crystal, space group, case, functional, remark, result, measured
rhombohedral CdZnTe2, R3m, (0001) plane strained biaxially by +2%, HSE06@PBE, -, calculated E_g 1.23 eV, -
trigonal NiZnInBi, P3m1, (0001) plane strained biaxially by +0.5%, DFT-PBEsol, -, (0001) out-of-plane strain -0.345 %, -
tetragonal BaTiO3, -, (100) plane strained biaxially by +0.75%, HSEsol, -, calculated E_g 3.25 eV, "unstrained BaTiO3 (perovskite, P4mm): band gap 3.3 eV (approximate)"
rhombohedral ScY2AlO6, R3, -, DFT-PBEsol, doubtful, m_e* 1.61 m_e, -
tetragonal NiAuSi4, P4/mmm, -, DFT-PBE, -, frequency of the lowest Γ-point optical mode (negative values denote imaginary frequencies) 44.46 cm^-1, -
monoclinic Sc5YN6, C2/m, -, DFT-PBEsol, -, density of states N(E) averaged over approximately E_F ± 0.4 eV 0.042 states/eV per atom, -
hexagonal LiRu3Si2, P6/mmm, -, PW91, -, calculated E_g 0.00 eV, -
ZnFe2O4, I41/amd, on the lattice of CdFe2O4, PBE0, -, highest spin moment of any atom 4.227 μ_B, "unstrained ZnFe2O4 (Fd-3m): ordered moment 4 μB (for Fe, 4.2 K)"
NaBiTi2O6, P4mm, +1% biaxial strain in the (001) plane, DFT (r2SCAN), -, calculated E_g 2.73 eV, "unstrained Bi0.5Na0.5TiO3 (rhombohedral perovskite, R3c): band gap 3.07 eV (powder, UV-vis absorption)"
beta-Si3N4, -, -, DFT-PBE, -, relative energy E_rel (reference: P31c structure) -0.24 meV/atom, -
monoclinic Mg2CdZnTe4, Cm, -, MACE-MPA-0 (machine-learned potential), -, Voigt–Reuss–Hill shear modulus 13.74 GPa; Hill-averaged Young's modulus 36.54 GPa, -
monoclinic TiTaGeSi3, C2, at a pressure of 3 GPa, DFT-PBE, -, density of states N(E) averaged over approximately E_F ± 0.2 eV 0.265 states/eV per atom, -
tetragonal Pb2TeS, P4/mmm, "[110], [001] shear strain component = +5.4%", DFT-PBEsol, -, strain energy per atom 4.067 meV/atom; shearing stress 0.830 GPa, -
hexagonal GdCrGe3, P63/mmc, -, PBE+U, -, a 6.119 Å; unit-cell parameter c 5.681 Å, -
h-BN, P63/mmc, -, HSE06@PBE, -, calculated E_g 4.78 eV, "band gap 6.4 eV (hexagonal, approximate)"
orthorhombic YSc3Al2N6, Pmm2, -, DFT-PBE, -, direction-averaged hole mass m_h (harmonic mean) 0.387 m_e, -
monoclinic KLaCrO3, C2, (001) plane strained biaxially by +1.6%, DFT-PBEsol, -, a 5.352 Å; unit-cell edge length b 12.44 Å; unit-cell parameter c 3.597 Å; ρ 5.206 g/cm^3; average nearest-neighbor distance ⟨d_NN⟩ 2.107 Å; shortest center-to-vertex distance in the Cr coordination polyhedron 1.929 Å, -
tetragonal Ba3Zr2O7, I4/mmm, -, DFT-PBEsol, -, a 4.183 Å; unit-cell parameter c 21.72 Å; ρ 6.172 g/cm^3; average nearest-neighbor distance ⟨d_NN⟩ 2.252 Å, -
rhombohedral graphite (C), -, (0001) plane strained biaxially by -1%, rev-vdW-DF2, -, atomic volume 8.5 Å³ per atom, unstrained C (R-3m): volume 8.74 Å³/atom (diffraction)
rhombohedral SiGe, R-3m, -, DFT-PBE, -, atomic volume 22.1 Å³ per atom, -
rhombohedral ScInN2, R-3m, "ε_[1-100] = +4.5%, uniaxial", HSE06+D3(BJ), -, calculated E_g 2.76 eV, -
ZrTiSe4, P2/m, +1% biaxial strain in the (100) plane, PBE+D3(BJ), doubtful, density of states N(E) averaged over approximately E_F ± 0.2 eV 0.200 states/eV per atom, -
orthorhombic Li2Gd2SiGe, Pmmn, -, PBE+U, -, formation energy from the elements -0.56 eV atom⁻¹, -
Ag5CuSn6, P-3m1, -1% biaxial strain in the (0001) plane, DFT (LDA), -, density of states N(E) averaged over approximately E_F ± 0.4 eV 0.334 states/eV per atom; average of the two in-plane principal stresses (tension taken as positive) -1.645 GPa, -
14H-SiC, P3m1, (10-10) plane strained biaxially by +0.5%, DFT-PBE, doubtful, m_e* 0.47 m_e, "unstrained SiC (α, wurtzite, P63mc): electron mass 0.6 m_e"
tetragonal Mg3SSe2, I-4m2, -, MACE-MPA-0 (machine-learned potential), -, atomic volume 25.9 Å³ per atom, -
orthorhombic Mg2Nb, Fddd, -, DFT-PBEsol, -, formation energy from the elements 0.48 eV atom⁻¹, -
rhombohedral Tl4C3, R-3m, -, DFT (LDA), -, bulk modulus K 85 GPa, -
fcc Ir, Fm-3m, +0.75% biaxial strain in the (111) plane, LAK, -, density of states N(E) averaged over approximately E_F ± 0.2 eV 0.915 states/eV per atom; ⟨v_F⟩ 7.903 10⁵ m/s; strain energy per atom 3.496 meV/atom; average of the two in-plane principal stresses (tension taken as positive) 5.145 GPa, -
NiCu, I41/amd, +1.5% biaxial strain in the (001) plane, MACE-MPA-0 (machine-learned potential), -, atomic volume 11.5 Å³ per atom, -
Zn4SSe2Te, P3m1, +0.8% biaxial strain in the (0001) plane, DFT-PBE, -, m_e* 0.10 m_e, -
tetragonal Cr2P, I41/amd, -, DFT-PBE, doubtful, formation energy from the elements 0.29 eV atom⁻¹, -